With PBE, we obtain for Hf$_9$V$_3$WP (P6$_3$/mmc) a volume of 19 Å³/atom. Measurements on SnO2 (P42/mnm) find a band gap of 3.6 eV (tetragonal). Calculations on rutile SnO2 (P42/mnm) with HSE06@PBE yield a calculated band gap of 2.5 eV. With r2SCAN, we obtain for Al2BN3 (P63mc) (at 4 GPa) a mean electron mass of 0.49 m_e. Measurements on SrSi2 (P4332) find a Debye temperature of 380 K (polycrystal, from elastic constants, quoted from Hashimoto et al.). Calculations on SrSi$_2$ (P4$_3$32) with r2SCAN yield a longitudinal speed of sound in a polycrystal of 5.696 km/s, a transverse speed of sound in a polycrystal of 3.221 km/s and an elastic Debye temperature of 373.2 K. Measurements on ZrSi (Pnma) find a band gap of 0 eV (B27, metallic, no gap). Calculations on α-ZrSi with r2SCAN yield a calculated band gap of 0.0 eV. With HSE06, we obtain for ordered WS$_{0.5}$Se$_{1.5}$ (P-3m1) a calculated band gap of 1.1 eV. With revPBE, we obtain for TaNbVN$_3$ (P3m1) a density of states within about 0.2 eV of the Fermi level of 0.120 states/eV per atom. Calculations on IrCo2NiGe2 (P-4m2) with PBE yield an energy of formation of -0.1 eV/atom.